When NaZn2ScO4 [P-3m1, #164] is calculated with r²SCAN, the conduction-band effective mass is 0.35 m_0.
When V2O5 [C2/m] is calculated with r2SCAN+rVV10, the calculated E_g (direct) is 2.71 eV. When V2O5 (Pmmn) is measured, the smallest direct gap is 2.3 eV (powder, diffuse reflectance).
When LiLaS2 [P3m1, #156] is calculated with r2SCAN+rVV10, the density ρ is 3.46 g/cc, the ΔE vs. competing phases is 87 meV atom⁻¹ and the cohesive energy (E_coh) is 5.07 eV per atom.
We ran HSE06 with spin-orbit coupling on InSe [P3m1, #156] and found that its HSE06 band gap including spin-orbit coupling is 0.61 eV, its VB-edge spin splitting Δ_v from HSE06 is 35 meV, its conduction-band-edge spin splitting calculated with HSE06 is 2 meV, its Rashba parameter at the conduction band minimum (HSE06) is 0.24 eV Å, its single-axis share of the spin texture at the conduction band minimum in HSE06 is 50 % and its overall single-axis fraction of the CBM spin texture (HSE06) is 50 %. In experiments on InSe (phase not stated), the band gap is 1.2 eV (approximate).
We ran GGA-PBEsol on Sr2(CO3)(SeO3) [P21/m, #11] and found that its density ρ is 4.27 g/cc.
When Ce2O3(CO3) [Cmcm] (no spin) is calculated with r2SCAN+rVV10, the calculated VBM–CBM gap is 1.17 eV.
When NaY(CN2)2 [R-3m, #166] is calculated with GGA-PBEsol, the calculated VBM–CBM gap is 2.57 eV.
We ran HSE06+D3 on Te2Se [R3m, #160] and found that its calculated E_g (direct) is 0.91 eV, its density ρ is 6.46 g/cc and its ΔE vs. competing phases is 93 meV atom⁻¹.